crystal, symmetry, functional, result, measured
NiSn3, "Cmce, No. 64", r²SCAN, net magnetic moment μ 0.00 μB/atom, -
MgAu2S2, "I-42d, No. 122", HSE, calculated Eg 2.30 eV, -
BaCd2P2, Pnnm, GGA-PBE, crystal density 4.91 g/cc; energy relative to the most stable decomposition products 117 meV per atom; cohesive energy Ec 2.58 eV per atom, -
Pa2NiAsP, "P6_3/mmc, No. 194", r²SCAN, lowest intraband plasma frequency over all polarization directions 0.46 eV; ħω_p (largest principal component) 0.69 eV; root-mean-square Fermi speed ⟨v_F²⟩^(1/2) 1.19 10⁵ m/s; ρ × λ 209.9 10⁻¹⁶ Ω m²; best-axis ρλ product 145.3 10⁻¹⁶ Ω m²; worst-axis ρλ product 269.9 10⁻¹⁶ Ω m², -
SiF4, "I-43m, No. 217", optB86b-vdW, mean atomic volume 15.7 Å3/atom, volume = 15.83 Å³/atom (diffraction)
LuNbPd2Sn2, I-42d, r²SCAN, calculated Eg 0.78 eV, -
Ra2FeTaO6, "P4/mmm, No. 123", r²SCAN+U, formation energy -2.86 eV per atom, -
Fe7O9F3, P1, r²SCAN+U, crystal density 4.94 g/cc, -